Calculations on La4Y2O9 (C2/m) (at a pressure of 5 GPa) with PBE yield a volume of 15.2 Å³/atom. With PBEsol, we obtain for Ta2Nb2V2C5N (Pm) (biaxial ε_∥ = -2%, (001) plane) a longest distance from Nb to its first shell of neighbours of 2.171 Å and a strain normal to the (001) plane of 2.792 %. Calculations on PbBi (P4/mmm) (-1% biaxial strain in the (110) plane) with PBEsol (remark: doubtful) yield an energy relative to the unstrained cell of 0.733 meV/atom. Calculations on Sn2SeTe (R-3m) (at a pressure of 3 GPa) with PET-OMat-S (machine-learned potential) (remark: without LO-TO splitting) yield a highest zone-center phonon of 131 cm-1. With MACE-MPA-0 (machine-learned potential), we obtain for Sn5OSe4 (I4/mmm) a volume of 25.9 Å³/atom. With PET-OMAD-S (machine-learned potential), we obtain for GaBAs2 (P-4m2) a formation energy of 0.01 eV/atom. Calculations on In2NAs (Pm) with LDA (remark: doubtful: it includes the strain energy of another functional's geometry) yield a formation energy of 0.01 eV/atom. Calculations on Ta3Co5Si2 (P4/mbm) with PBE yield a volume of 13.0 Å³/atom. Calculations on PbSiGe2 (Pmm2) with PBEsol yield a lowest optical phonon at the zone centre (negative if imaginary) of 51.16 cm⁻¹. With PBEsol, we obtain for ferroselite (FeSe2) (remark: doubtful) a volume of 15.9 Å³/atom. In experiments on FeSe2 (Pnnm), the volume is 16.48 Å³/atom (50 K, diffraction). Calculations on Mn6Ni16P7 (Fm-3m) with PBE yield a volume of 11.4 Å³/atom. When it is measured, the volume is 11.57 Å³/atom (diffraction). With PET-OMAD-S (machine-learned potential), we obtain for SnP (P-6m2) an energy relative to the I4mm structure of 164.4 meV/atom. Calculations on GeHf3O8 (P312) with r2SCAN yield a volume of 26.7 Å³/atom. Calculations on CaAuAs (P6_3/mmc) with vdW-DF-cx (remark: without LO-TO splitting) yield a highest zone-center phonon of 227 cm-1. Calculations on YAu2Cd (Fm-3m) with PBEsol yield a volume of 20.1 Å³/atom. With r2SCAN, we obtain for ZnSiO3 (Imm2) (started as Imm2) a static dielectric constant of 12.3. With PBEsol, we obtain for alpha-cristobalite GeO2 (P41212) a static dielectric constant of 5.7. As measured, GeO2 (P42/mnm) has a static permittivity of 14.5 (single crystal, in the basal plane, infrared reflectance). Calculations on δ1-MoN (biaxial ε_∥ = +1.5%, (0001) plane) with PET-OMat-S (machine-learned potential) (remark: without LO-TO splitting) yield a highest zone-center phonon of 411 cm-1. With SevenNet-l3i5 (machine-learned potential), we obtain for Heusler MnCo2Si (Fm-3m) a lowest optical phonon at the zone centre (negative if imaginary) of 170.2 cm⁻¹. Calculations on Pd2V4O9F2 (C2/m) with PBE+U yield a magnetic moment of 0.20 μB/atom. With LDA (VWN), we obtain for Cd2HgS2Se (Imm2) (remark: doubtful: the gap is so narrow that the bands may be crossed or inverted) a theoretical band gap of 0.08 eV. Calculations on orthorhombic BaF2 (Pnma) with LDA (remark: doubtful: it includes the strain energy of another functional's geometry) yield a formation energy of -4.25 eV/atom. As measured, BaF2 (Fm-3m) has a formation enthalpy of -1207.1 kJ/mol (298 K). With PBE, we obtain for LuSiGeNbO8 (I-4m2) (at a pressure of 2 GPa) a lattice constant a of 6.714 Å, a lattice constant c of 6.110 Å, a density of 5.987 g/cm³, a mean distance to the nearest neighbour of 1.771 Å, a shortest distance from Si to its first shell of neighbours of 1.638 Å and a longest distance from Si to its first shell of neighbours of 1.638 Å. Calculations on 2H-Ge with PBEsol yield a volume of 23.1 Å³/atom. Measurements on Ge (Fd-3m) find a volume of 22.63 Å³/atom (298 K, diffraction). With LDA, we obtain for TlAl2CAs (P4mm) (on the lattice of TlAl2CP) (remark: doubtful) a density of states within about 0.2 eV of the Fermi level of 0.171 states/eV per atom. Calculations on ZnReS4 (P2/m) (at a pressure of 6 GPa) with PBEsol yield a density of states within about 0.2 eV of the Fermi level of 0.446 states/eV per atom. With r2SCAN, we obtain for HfZr3N4 (C2/m) (+1.6% axial strain in the [010] direction) a longest distance from Zr to its first shell of neighbours of 2.332 Å and a mean transverse strain of -0.432 %. With PBE, we obtain for Sr2NiCoO6 (P4/mmm) (biaxial ε_∥ = -2.4%, (100) plane) a magnetic moment of 0.39 μB/atom. With MACE-MPA-0 (machine-learned potential), we obtain for Al4P3Sb (Amm2) a shear modulus (Hill average) of 37.92 GPa, a Young's modulus (Hill average) of 98.90 GPa, a Poisson's ratio (Hill average) of 0.304, a Vickers hardness (empirical estimate) of 5.726 GPa, a longitudinal speed of sound in a polycrystal of 6.736 km/s and a transverse speed of sound in a polycrystal of 3.575 km/s. With PET-OMat-S (machine-learned potential), we obtain for MnPtNi6 (P4/mmm) a shear modulus (Hill average) of 85.03 GPa, a Young's modulus (Hill average) of 220.9 GPa, an elastic constant C11 of 251.3 GPa, an elastic constant C12 of 154.6 GPa, an elastic constant C13 of 146.5 GPa and an elastic constant C33 of 250.7 GPa. Calculations on Mg5S4Te (I-4m2) with PET-MAD-S 1.6 (machine-learned potential) yield a volume of 24.6 Å³/atom. With PBEsol, we obtain for ScAl3C3 (P63/mmc) (+1% uniaxial strain along [0001]) a mean transverse strain of -0.143 %.